Simulation summary

According to PBEsol, the Ni-Cu-Al compound NiCuAl in P3m1 has a ρ(300 K) of 7.8 micro-ohm cm.

According to PBEsol, the lanthanum ruthenium phosphide LaRu₂P₂ in I4/mmm has a ρλ along the c-axis of 8.203 10⁻¹⁶ Ω m².

According to PBEsol, rock-salt MgS in Fm-3m (+3% uniaxial strain along [110]) has a V/N of 17.7 Å3/atom. Experiment gives unstrained MgS (Fm-3m) a volume of 17.61 Å³/atom (diffraction).

According to LDA, zinc-blende CdS in F-43m (+1.5% biaxial strain in the (110) plane) has a V/N of 24.4 Å3/atom. In experiments on unstrained CdS (F-43m), the volume is 24.81 Å³/atom (diffraction).